Calculated properties

Hf₇O₄₈PtV₈W₄ (space group P1) by HSE06 hybrid DFT => calculated minimum vertical gap between the valence and conduction bands 3.66 eV
BCuSSe (space group Cc) by r²SCANh => calculated minimum vertical gap between the valence and conduction bands 2.27 eV, calculated E_g (with SOC) 2.26 eV, crystal density 5.00 g/cc, E_hull (compound itself excluded from the hull) 10 meV atom⁻¹
Ba3W2O9 (space group R-3c) by HSE06 hybrid DFT => calculated minimum vertical gap between the valence and conduction bands 5.18 eV, calculated E_g (with SOC) 5.09 eV, crystal density 7.31 g/cc, E_hull (compound itself excluded from the hull) 11 meV atom⁻¹
F₄FrLa (space group Pnma) by HSE06 hybrid DFT => calculated minimum vertical gap between the valence and conduction bands 8.34 eV
Cu₂O₇W₂ (space group P1̄) by HSE06 hybrid DFT => calculated minimum vertical gap between the valence and conduction bands 2.36 eV
YSnI5 (space group C2/m) by HSE06 hybrid DFT => calculated minimum vertical gap between the valence and conduction bands 3.33 eV
Hf2TiS6 (space group P-3m1) by HSE06 hybrid DFT => calculated minimum vertical gap between the valence and conduction bands 1.41 eV, calculated E_g (with SOC) 1.30 eV
MgAlBO4 (space group Pnma) by HSE06 hybrid DFT => calculated minimum vertical gap between the valence and conduction bands 8.38 eV
N₂O₃Ti₃ (space group Immm) by HSE06 hybrid DFT => calculated minimum vertical gap between the valence and conduction bands 2.51 eV, crystal density 3.79 g/cc, E_hull (compound itself excluded from the hull) 194 meV atom⁻¹
Mg2AsN3 (space group Cc) by HSE06 hybrid DFT => calculated minimum vertical gap between the valence and conduction bands 3.88 eV, calculated E_g (with SOC) 3.85 eV, crystal density 3.83 g/cc, E_hull (compound itself excluded from the hull) 58 meV atom⁻¹
Tl₂UO₄ (thallium(I) uranate) (space group Cmce) by HSE06 hybrid DFT => calculated minimum vertical gap between the valence and conduction bands 3.31 eV
AlCaLiN₂ (space group P2₁/c) by HSE06 hybrid DFT => calculated minimum vertical gap between the valence and conduction bands 3.43 eV
beta-monocalcium silicate (space group P1̄) by HSE06 hybrid DFT => calculated minimum vertical gap between the valence and conduction bands 6.82 eV
BaLa₂O₄ (space group Fd3̄m) by HSE06 hybrid DFT => calculated minimum vertical gap between the valence and conduction bands 4.87 eV
rhombohedral LaAlO3 (space group R-3c) by HSE06 hybrid DFT => calculated minimum vertical gap between the valence and conduction bands 5.52 eV, crystal density 6.55 g/cc, E_hull (compound itself excluded from the hull) -44 meV atom⁻¹ [lab value: band gap = 5.6 eV (single crystal, optical measurement), density = 6.532 g/cm³ (perovskite, from unit-cell volume)]
Sr₂SnO₄ (distrontium stannate) (space group Cmce) by HSE06 hybrid DFT => calculated minimum vertical gap between the valence and conduction bands 4.72 eV [lab value: optical gap = 4.6 eV (roughly, at an unstated temperature, by optical absorption)]
BrS₂ScSn (space group Pnma) by HSE06 hybrid DFT => calculated minimum vertical gap between the valence and conduction bands 2.49 eV, calculated E_g (with SOC) 2.49 eV
AlAsO₄ (aluminum orthoarsenate) (space group P1̄) by HSE06 hybrid DFT => calculated minimum vertical gap between the valence and conduction bands 5.65 eV
Al₂GeO₅ (space group P1̄) by HSE06 hybrid DFT => calculated minimum vertical gap between the valence and conduction bands 6.03 eV, calculated E_g (with SOC) 6.03 eV
ordered Mg₀.₇₅Zn₀.₂₅Te (space group P3m1) by HSE06 hybrid DFT => calculated minimum vertical gap between the valence and conduction bands 1.77 eV, calculated E_g (with SOC) 0.85 eV
AsLiMoO₆ (space group Pna2₁) by HSE06 hybrid DFT => calculated minimum vertical gap between the valence and conduction bands 4.53 eV, calculated E_g (with SOC) 4.39 eV
CdIr₂Se₄ (space group Fd3̄m) by HSE06 hybrid DFT => calculated minimum vertical gap between the valence and conduction bands 1.75 eV, calculated E_g (with SOC) 1.63 eV
S₄SnSr₃ (space group I4̄3m) by HSE06 hybrid DFT => calculated minimum vertical gap between the valence and conduction bands 3.09 eV, calculated E_g (with SOC) 2.75 eV
BeWO4 (space group I-4) by HSE06 hybrid DFT => calculated minimum vertical gap between the valence and conduction bands 6.50 eV, calculated E_g (with SOC) 6.42 eV
Bi₅Cl₄I₄La₃O₈ (space group Pmm2) by HSE06 hybrid DFT => calculated minimum vertical gap between the valence and conduction bands 2.78 eV
K₂N₄Zn (space group P4/mmm) by r²SCAN+rVV10 => calculated minimum vertical gap between the valence and conduction bands 0.74 eV
HfN₂Sr (space group P4/nmm) by HSE06 hybrid DFT => calculated minimum vertical gap between the valence and conduction bands 2.60 eV
CaC2-type barium dicarbide by PBE0 => calculated minimum vertical gap between the valence and conduction bands 4.21 eV, crystal density 3.88 g/cc, E_hull (compound itself excluded from the hull) 77 meV atom⁻¹ [lab value: density = 3.895 g/cm³ (tetragonal, X-ray)]
As₆Be₃Ge₂Si (space group Pna2₁) by HSE06 hybrid DFT => calculated minimum vertical gap between the valence and conduction bands 1.54 eV, calculated E_g (with SOC) 1.11 eV
Hg₂In₃S₁₂ScSn₂ (space group C2/m) by HSE06 hybrid DFT => calculated minimum vertical gap between the valence and conduction bands 1.93 eV
TiO₂ (titanium(IV) oxide) (space group P321) by HSE06 hybrid DFT => calculated minimum vertical gap between the valence and conduction bands 4.06 eV [lab value: TiO2 (anatase, I41/amd): smallest direct gap = 3.98 eV (experiment quoted from earlier work)]
AlBaGeN₃ (space group Pmc2₁) by HSE06 hybrid DFT => calculated minimum vertical gap between the valence and conduction bands 3.59 eV, calculated E_g (with SOC) 3.45 eV, crystal density 5.67 g/cc, E_hull (compound itself excluded from the hull) 41 meV atom⁻¹